At the PBEsol level, SrRu2O6 (No. 162) (-3% biaxial strain in the (0001) plane) (remark: without LO-TO splitting) shows a maximum zone-center phonon frequency (no LO-TO splitting) of 638 cm^-1. Experiment gives unstrained SrRu2O6 (layered hexagonal, Ru honeycomb, P-31m) a highest zone-centre phonon of 632.5 cm⁻¹ (powder, 300 K, polarized Raman).
At the MACE-MPA-0 (machine-learned potential) level, V5Pb (No. 65) shows an atomic volume of 15.0 Å³/atom.
According to HSE06, Y2PtGa3 (No. 8) has a calculated energy gap of 0.00 eV.
According to HSE03, TaCo2Ga (No. 139) has an electronic density of states near the Fermi level (within about 0.4 eV) of 0.266 states/eV per atom, a spin polarisation of the electronic states near the Fermi level of 11.10 % and a largest atomic spin magnetic moment of 1.337 μ_B.
At the WC level, MgCaAuAg (No. 216) shows an electronic density of states near the Fermi level (within about 0.2 eV) of 0.463 states/eV per atom and a mean carrier speed at the Fermi energy of 8.166 10⁵ m/s.
According to LDA (VWN), PtPd3 (No. 65) (remark: doubtful: it includes the strain energy of another functional's geometry) has an E − E(Pm-3m) of 0.72 meV per atom.
According to r²SCAN, ScCuS2 (No. 160) has an atomic volume of 18.5 Å³/atom. Experimentally, ScCuS2 (P3m1) has a volume of 18.40 Å³/atom (diffraction).
At the HSE06 level, NaBeSb (P-6m2) shows a calculated smallest direct gap of 1.913 eV.
According to r²SCAN, Ba2SrCu3O6 (No. 12) has a calculated density of 6.212 g/cc, an average distance from each atom to its closest neighbor of 2.145 Å, a cell parameter a of 9.313 Å, a unit cell dimension b of 5.585 Å, a unit cell dimension c of 6.682 Å and an interaxial angle β in the conventional cell of 93.38 °.
According to CAM-B3LYP, BaCuSb (No. 187) has an atomic volume of 30.1 Å³/atom.
According to PBEsol, tetragonal BaO2 has an atomic volume of 16.0 Å³/atom. Experiment gives BaO2 (I4/mmm) a volume of 16.52 Å³/atom (diffraction).
At the HSE06 level, Ga5PAs2Sb2 (No. 44) shows an atomic volume of 24.6 Å³/atom.
According to r²SCAN, V2ZnCu (No. 99) (on the lattice of V2AuCu) has a calculated energy gap of 0.00 eV.
At the r²SCAN level, In2Sc2Ni (No. 69) (remark: doubtful: the k-mesh, or the interpolation on it, may be too coarse) shows a cell parameter a of 4.459 Å, a unit cell dimension b of 4.423 Å, a unit cell dimension c of 20.60 Å, a calculated density of 6.184 g/cc, an average distance from each atom to its closest neighbor of 2.882 Å and an average distance from In to its 12 nearest neighbors of 3.244 Å.
According to SevenNet-l3i5 (machine-learned potential), Hf2ZrTa3Mn6 (No. 65) has an atomic volume of 15.4 Å³/atom.
According to PET-OMat-S (machine-learned potential), InB3P2Sb2 (P-4m2) has a compression modulus of 91 GPa.
According to HSE03, CsCl-type RhAl (-1% biaxial strain in the (110) plane) has a lowest optical phonon frequency at Γ (imaginary shown as negative) of 278.5 cm^-1.
According to HSE12, Zr2Ru (No. 164) has a calculated energy gap of 0.00 eV.
According to HSE06, Ga4Te3Se3 (No. 1) has a ΔH_f of -0.56 eV atom⁻¹.
At the OFR2 level, HfZrTiSe4S2 (No. 8) (remark: doubtful: it includes the strain energy of another functional's geometry) shows a ΔE_mix vs. Cm HfZrTiS6 and Cm HfZrTiSe6 of -3.983 meV per atom.
According to r2SCAN+D4, Ba2HgO2Br2 (No. 12) (+1.2% uniaxial strain along [001]) (remark: without LO-TO splitting) has a maximum zone-center phonon frequency (no LO-TO splitting) of 586 cm^-1.
At the PBEsol level, ZrRhCoAl (No. 216) (remark: not the ground state) shows a compression modulus of 180 GPa.
According to HSE06, MgCu2SiSe4 (Pmn21) (+1.2% uniaxial strain along [010]) has a calculated energy gap of 2.10 eV.
According to N12, SrRhGe3 (No. 107) (at 5 GPa) has an atomic volume of 18.5 Å³/atom.
At the rev-vdW-DF2 level, BaRhInSn (No. 160) shows a ΔH_f of -0.35 eV atom⁻¹.
According to PBEsol, CuGaSn (No. 216) (remark: without LO-TO splitting) has a maximum zone-center phonon frequency (no LO-TO splitting) of 167 cm^-1.
At the MACE-MPA-0 (machine-learned potential) level, NiCu5Sn2 (No. 38) shows a compression modulus of 114 GPa.
According to rVV10, Hf3ZrSe5Te3 (No. 156) has a lowest optical phonon frequency at Γ (imaginary shown as negative) of 14.54 cm^-1.
At the SevenNet-l3i5 (machine-learned potential) level, K2SnHfTeSe3 (No. 6) shows an atomic volume of 30.8 Å³/atom.
At the HSE06 level, Sr2AsCl (No. 166) shows an atomic volume of 31.6 Å³/atom.
According to r²SCAN, In4Al3GaO12 (P-1) (remark: without LO-TO splitting) has a maximum zone-center phonon frequency (no LO-TO splitting) of 703 cm^-1.
At the HISS level, Mg6LaHf (No. 123) shows a calculated energy gap of 0.00 eV.